{"formula": "Al7P6Sb", "sg": "No. 8", "case": "at a pressure of 2 GPa", "xc": "MS2", "theoretical direct band gap [eV]": 0.782}
{"formula": "α-lead monoxide", "case": "+2% [100] uniaxial strain, lateral dimensions fixed", "experiment": "unstrained PbO (P4/nmm): smallest direct gap = 2.84 eV (300 K, optical absorption)", "xc": "GLLB-SC", "theoretical direct band gap [eV]": 3.774}
{"formula": "SiSe2 (silicon diselenide)", "sg": "No. 164", "case": "biaxially strained by +1.5% in the (0001) plane", "xc": "r2SCAN+D3(BJ)", "theoretical direct band gap [eV]": 1.463}
{"formula": "CdZn3S3Se", "sg": "No. 8", "xc": "PBEsol", "theoretical direct band gap [eV]": 1.370}
{"formula": "beta-gallium(II) sulfide", "case": "+1.5% [11-20] uniaxial strain", "experiment": "unstrained GaS (P63/mmc): smallest direct gap = 2.92 eV (modulated reflectance at room temperature)", "xc": "r2SCAN+D3(BJ)", "theoretical direct band gap [eV]": 2.071}
{"formula": "C28H26Sn2", "sg": "No. 2", "xc": "HSE06+D3", "theoretical direct band gap [eV]": 1.555}
{"formula": "Hg3AsI3", "sg": "No. 6", "xc": "HSE12", "theoretical direct band gap [eV]": 1.272, "reciprocal of the direction-averaged inverse hole effective mass [mₑ]": 0.184}
{"formula": "As2S3 (diarsenic trisulfide)", "sg": "No. 62", "case": "using the As2Se3 cell parameters", "experiment": "unstrained As2S3 (phase not stated): smallest direct gap = 2.9 eV (single crystal, optical absorption and reflectivity)", "xc": "r2SCANh", "theoretical direct band gap [eV]": 1.654}
{"formula": "Cu3AsS3Se", "sg": "Cm", "case": "-1.5% biaxial strain in the (010) plane", "xc": "HSE06", "remark": "doubtful", "theoretical direct band gap [eV]": 0.733}
{"formula": "Cd5SeTe4", "sg": "I-4m2", "experiment": "Cd5SeTe4 (alloy, F-43m): band gap = 1.43 eV (photoluminescence)", "xc": "PBEsol", "theoretical direct band gap [eV]": 0.537}
{"formula": "Cu2InAlO4", "sg": "P2/m", "xc": "GW (G₀W₀@PBEsol)", "theoretical direct band gap [eV]": 2.352}
{"formula": "GeSi3O8", "sg": "No. 65", "case": "using the SnSi3O8 cell parameters", "xc": "DD-PBE0", "theoretical direct band gap [eV]": 5.503}
{"formula": "CaHfPb2O6", "sg": "No. 216", "xc": "DD-RSH-CAM", "theoretical direct band gap [eV]": 5.165, "median energy of optical excitations [eV]": 9.110}
{"formula": "In2Y2B3N7", "sg": "No. 44", "xc": "optB88-vdW", "remark": "doubtful: the gap is so narrow that the bands may be crossed or inverted", "theoretical direct band gap [eV]": 0.069}
{"formula": "CS2 (carbon disulphide)", "sg": "No. 62", "xc": "HSE06+D3(BJ)", "theoretical direct band gap [eV]": 3.974, "reciprocal of the direction-averaged inverse hole effective mass [mₑ]": 1.516}
{"formula": "SiO2 (silicon dioxide)", "sg": "No. 4", "experiment": "SiO2 (P42/mnm): optical gap = 8.75 eV (single crystal, 290 K, optical absorption threshold)", "xc": "HSE06", "theoretical direct band gap [eV]": 7.404}
{"formula": "Sb4S3Se2Te", "sg": "No. 156", "case": "+1.5% [1-100] uniaxial strain, lateral dimensions fixed", "xc": "r²SCAN", "theoretical direct band gap [eV]": 0.612}
{"formula": "Hf4SnS7Se3", "sg": "No. 156", "case": "+2.4% [11-20] uniaxial strain, lateral dimensions fixed", "xc": "HSE06+D3", "theoretical direct band gap [eV]": 2.093, "ΔE vs. the undeformed cell [meV atom⁻¹]": 5.356, "uniaxial normal stress (compression negative) [GPa]": 3.073}
{"formula": "Bi4Te4SeS", "sg": "No. 10", "xc": "PBEsol0", "theoretical direct band gap [eV]": 1.357}
{"formula": "zinc-blende CdSe", "sg": "F-43m", "case": "+0.8% biaxial strain in the (110) plane", "experiment": "unstrained CdSe (zincblende, F-43m): band gap = 1.7 eV (300 K)", "xc": "PBEsol", "theoretical direct band gap [eV]": 0.423}
{"formula": "HgSe", "sg": "Pnma", "experiment": "HgSe (F-43m): band gap = 0.0 eV (zero-gap material); HgSe (zinc blende, F-43m): hole mass = 0.78 m_e (single value)", "xc": "HSE06+D3", "theoretical direct band gap [eV]": 2.330, "reciprocal of the direction-averaged inverse hole effective mass [mₑ]": 0.650}
{"formula": "C5FeS5", "sg": "No. 15", "case": "at a pressure of 2 GPa", "xc": "HSE06", "theoretical direct band gap [eV]": 2.623, "reciprocal of the direction-averaged inverse hole effective mass [mₑ]": 1.373}
{"formula": "Sn2HfF8", "sg": "No. 12", "case": "biaxially strained by -0.75% in the (001) plane", "xc": "HSE06", "theoretical direct band gap [eV]": 5.123}
{"formula": "monoclinic Ba2BiTaO6", "case": "+1.5% [001] uniaxial strain", "experiment": "Ba2BiTaO6 (R-3): band gap = 3.2 eV (film, 40 nm, optical absorption)", "xc": "evGW0@PBEsol", "theoretical direct band gap [eV]": 3.539, "median energy of optical excitations [eV]": 7.984}